{"formula": "pyrargyrite (silver orthothioantimonite)", "sg": "R3c, No. 161", "xc": "HSE06", "computed smallest direct gap [eV]": 2.377}
{"formula": "K₃TaO₈", "sg": "I4̄2m, No. 121", "case": "biaxially strained by +1.6% in the (001) plane, cell otherwise fixed", "xc": "PET-OMAD-S (machine-learned potential)", "strain energy per atom [meV/atom]": 2.516, "average in-plane stress (tensile positive) [GPa]": 1.617}
{"formula": "Cr₂CoB₂", "sg": "Pnma, No. 62", "xc": "PBE", "V/N [Å^3/atom]": 9.2}
{"formula": "MoSi3C4", "sg": "Cm", "case": "-2% uniaxial strain along [001]", "xc": "MACE-MPA-0 (machine-learned potential)", "strain energy per atom [meV/atom]": 3.699, "tension-positive uniaxial stress [GPa]": -5.319}
{"formula": "Cs₄N₃Cl₃", "sg": "Cm, No. 8", "xc": "PBEsol", "formation energy [eV atom⁻¹]": -0.92}
{"formula": "SnZnSe₂", "sg": "P4mm, No. 99", "case": "in the SnZnS₂ lattice", "xc": "LDA", "computed band gap [eV]": 0.00}
{"formula": "ScPb₂NbO₆", "sg": "Amm2, No. 38", "xc": "PET-OMAD-S (machine-learned potential)", "V/N [Å^3/atom]": 13.7}
{"formula": "VZrS₂Se₂", "sg": "P3̄m1, No. 164", "case": "+3% (0001) biaxial strain", "xc": "PBE+D3(BJ)", "out-of-plane strain normal to (0001) [%]": -1.641}
{"formula": "Pt₃Hg", "sg": "Pm3̄m, No. 221", "case": "biaxially strained by +1.6% in the (111) plane, cell otherwise fixed", "xc": "PET-OMAD-S (machine-learned potential)", "remark": "without LO-TO splitting", "top zone-centre optical mode [cm-1]": 162}
{"formula": "CdSnMgO₃", "sg": "P4mm, No. 99", "case": "P = 6 GPa", "xc": "GW (G₀W₀@PBE)", "computed smallest direct gap [eV]": 2.046}
{"formula": "Pt₃Ir₅Si₈", "sg": "Cm, No. 8", "xc": "PBE", "mean distance between the Ir site and its first-shell neighbors [Å]": 2.636}
{"formula": "CoTiO₂Br₂", "case": "free-standing 2D crystal, uniaxially strained in-plane by -2%, normal to a shortest lattice vector", "xc": "PBEsol", "magnetic moment [μ_B/atom]": 0.50}
{"formula": "Ga₅P₄As", "sg": "Cm, No. 8", "xc": "HSE06@PBE", "computed band gap [eV]": 2.15, "experimental value": "GaP0.8As0.2 (alloy, F-43m): band gap 2.06 eV (polycrystal, indirect, photovoltaic and luminescence)"}
{"formula": "CoNi₃Si₈", "sg": "C2/m, No. 12", "case": "+0.75% (010) biaxial strain", "xc": "PBE", "V/N [Å^3/atom]": 13.3}
{"formula": "LaCuOS", "sg": "P4/nmm", "case": "-2% biaxial strain in the (001) plane", "xc": "PBEsol", "a [Å]": 3.857, "cell length c [Å]": 8.564, "theoretical density [g/cm³]": 6.529, "average nearest-neighbour interatomic distance [Å]": 2.347, "min. S–1NN distance [Å]": 2.370, "maximum first-shell bond length around sulfur [Å]": 2.370, "experimental value": "unstrained LaCuOS (P4/nmm): a = 3.996, c = 8.517 Å (diffraction); unstrained LaCuOS (P4/nmm): density 6.14 g/cm³ (measured density)"}
{"formula": "Ga₃Al₃N₄Sb₂", "sg": "P3m1, No. 156", "case": "P = 8 GPa", "xc": "rev-vdW-DF2", "a [Å]": 3.092, "cell length c [Å]": 20.75, "theoretical density [g/cm³]": 5.698, "average nearest-neighbour interatomic distance [Å]": 2.111, "min. Sb–1NN distance [Å]": 2.694, "maximum first-shell bond length around antimony [Å]": 3.092}